DFT results

Task: estimate the r2SCAN result for the (100) facet of Mg2Cd3Te5 (#119) (4.6 Å film).
Answer: calculated electronic band gap 2.62 eV
As measured, Cd0.6Mg0.4Te (alloy, F-43m) has a band gap of 2.35 eV (film, 5 K).

Task: estimate the PBEsol result for cesium tetrafluoroborate (#62).
Answer: average volume per atom 17.8 Å^3/atom
Measurements on it find a volume of 18.14 Å³/atom (diffraction).

Task: estimate the PBEsol+DMFT result for the (100) facet of lead iron tantalate (#87) (11.2 Å film) (remark: not the ground state).
Answer: max. long-lived d moment (PM state) 4.684 Bohr magnetons and largest equal-time local magnetic moment of any d shell 4.715 Bohr magnetons

Q: What does vdW-DF-C09 give for Ti4MoCo3 (#123)?
A: The electronic density of states near the Fermi level (within about 0.2 eV) is 0.922 states/eV per atom.

Q: What does PET-OMat-S (machine-learned potential) give for the (001) facet of Ti2TaSi6 (#21) (6.5 Å film)?
A: The surface energy γ is 1.63 J m⁻².

Task: estimate the PBEsol result for Ti2MnFe (#225).
Answer: magnetic moment per atom 0.11 μ_B/atom

Task: estimate the r2SCAN result for La4Cu2O (#139).
Answer: cell parameter a 4.992 Å, lattice parameter c 14.36 Å, volumetric mass density 6.485 g/cm³, average nearest-neighbor distance ⟨dNN⟩ 2.634 Å and separation of the closest pair of atoms 2.496 Å

Q: What does r2SCAN+rVV10 give for the (11-20) facet of KRhSe2 (#164) (9.6 Å film)?
A: The calculated electronic band gap is 0.33 eV.

Task: estimate the HSE06 result for the (001) facet of CsHgBrI2 (#11) (8.2 Å film).
Answer: calculated electronic band gap 3.44 eV

Q: What does PBEsol give for Fe2Pt5Ni3 (#123)?
A: The C13 is 182.8 GPa, the C33 is 321.0 GPa, the C44 is 126.8 GPa, the highest spin moment of any atom is 2.909 Bohr magnetons, the ν_VRH is 0.310 and the polycrystalline longitudinal sound velocity is 4.846 km/s.

Q: What does r2SCAN give for Zn3Cd3B2P2O14 (#1)?
A: The average bond length from Cd to its 4 closest atoms is 2.253 Å.

Q: What does HSE12 give for CaHgO2 (R-3m)?
A: The calculated electronic band gap is 4.29 eV.

Q: What does DD-r2SCANH give for substitutional zirconium on the tantalum site (Zr_{Ta}) in Ta2W2O11 (#166) (1 in 4)?
A: The calculated widest band gap in the vicinity of the Fermi level is 4.085 eV, the calculated E_LUMO − E_HOMO is 0.000 eV, the total spin magnetic moment of the cell is 1 Bohr magnetons and the highest spin moment of any atom is 0.347 Bohr magnetons.

Q: What does PBEsol give for Ba2YSnO6 (#225)?
A: The ν_VRH is 0.292.

Q: What does PBEsol give for Cs2AgFeCl6 (Fm-3m) (remark: not the ground state)?
A: The E_f is -1.29 eV/atom.

Q: What does r2SCAN give for Bi2O2Te (I4/mmm)?
A: The average volume per atom is 20.4 Å^3/atom.